Computed values

Q: What does DFT-r2SCAN give for ThTi2O6 (C2/m)?
A: The volume per atom is 13 Å^3/atom.
Experimentally, ThTi2O6 (C2/m) has a volume of 12.84 Å³/atom (diffraction).

Task: estimate the PET-OMat-S (machine-learned potential) result for Ni8In2Se (nickel indium selenide) (P4/mmm, #123).
Answer: volume per atom 13 Å^3/atom

Task: estimate the DFT-PBEsol result for face-centered cubic rhodium.
Answer: volume per atom 13 Å^3/atom
In experiments on it, the volume is 13.75 Å³/atom (diffraction).

Q: What does DFT-r2SCAN give for the Mg-Bi compound MgBi2 (Cmcm, #63)?
A: The volume per atom is 29 Å^3/atom.

Task: estimate the DFT-PBEsol result for LiAuPbAl (F-43m).
Answer: volume per atom 20 Å^3/atom

Task: estimate the MACE-MPA-0 (machine-learned potential) result for GeScSbSe4 (I-4m2, #119).
Answer: volume per atom 25 Å^3/atom

Task: estimate the PET-OMat-S (machine-learned potential) result for the Re-Rh-Pd-Sn compound ReRhPdSn (F-43m, #216) (pressurized to 15 GPa).
Answer: volume per atom 15 Å^3/atom

Task: estimate the DFT-PBE result for fcc palladium (-1% (001) biaxial strain).
Answer: volume per atom 15 Å^3/atom
As measured, unstrained Pd (Fm-3m) has a volume of 14.75 Å³/atom (diffraction).

Task: estimate the MACE-MPA-0 (machine-learned potential) result for the Lu-Ni compound LuNi5 (P6/mmm, #191) (+1.2% (11-20) biaxial strain).
Answer: volume per atom 13 Å^3/atom
Experimentally, unstrained LuNi5 (P6/mmm) has a volume of 13.39 Å³/atom (diffraction).

Task: estimate the DFT-r2SCAN result for Nb2VN3 (niobium vanadium nitride) (C2/m, #12) (+2% (001) biaxial strain).
Answer: volume per atom 10 Å^3/atom

Task: estimate the MACE-MPA-0 (machine-learned potential) result for Al2NP (R3m, #160) (+1.5% (0001) biaxial strain).
Answer: volume per atom 16 Å^3/atom

Task: estimate the DFT-r2SCAN result for Hf3SiO8 (Immm, #71) (remark: doubtful).
Answer: volume per atom 11 Å^3/atom

Task: estimate the PET-OMat-S (machine-learned potential) result for HfTa3C4 (hafnium tantalum carbide) (C2/m, #12) (+1% (100) biaxial strain).
Answer: volume per atom 12 Å^3/atom

Task: estimate the DFT-PBEsol result for Ga5BN6 (R3, #146).
Answer: volume per atom 10 Å^3/atom

Q: What does DFT-PBEsol give for L12 Pt3Al (-1.5% [110] uniaxial strain)?
A: The volume per atom is 14 Å^3/atom.

Q: What does RPBE give for SrZn2Sb2 (P-3m1) (+3% uniaxial strain along [11-20])?
A: The volume per atom is 30 Å^3/atom.
As measured, unstrained SrZn2Sb2 (P-3m1) has a volume of 27.06 Å³/atom (diffraction).

Q: What does PET-OMAD-S (machine-learned potential) give for HfMoN2 (hafnium molybdenum nitride) (P-6m2, #187) (+0.75% (0001) biaxial strain)?
A: The volume per atom is 11 Å^3/atom.

Task: estimate the DFT-PBEsol result for HfW3Mo2N6 (hafnium tungsten molybdenum nitride) (P-3m1, #164).
Answer: volume per atom 10 Å^3/atom

Task: estimate the RPBE result for TiSi (titanium monosilicide) (F-43m, #216) (pressurized to 12 GPa).
Answer: volume per atom 21 Å^3/atom

Task: estimate the revPBE result for the Co-Cu compound Co2Cu (P4/mmm, #123).
Answer: volume per atom 14 Å^3/atom

Task: estimate the LAK result for LaYAl2O6 (lanthanum yttrium aluminum oxide) (R32, #155).
Answer: volume per atom 11 Å^3/atom

Task: estimate the revPBE result for AlRuO3 (Pm-3m) (remark: not the ground state).
Answer: volume per atom 10 Å^3/atom

Q: What does PET-OMAD-S (machine-learned potential) give for Al5BN6 (R3, #146) (+0.5% (0001) biaxial strain)?
A: The volume per atom is 10 Å^3/atom.

Q: What does DFT-PBEsol give for CoPdNi2Si8 (cobalt palladium nickel silicide) (Cm, #8) (+0.8% (001) biaxial strain)?
A: The volume per atom is 14 Å^3/atom.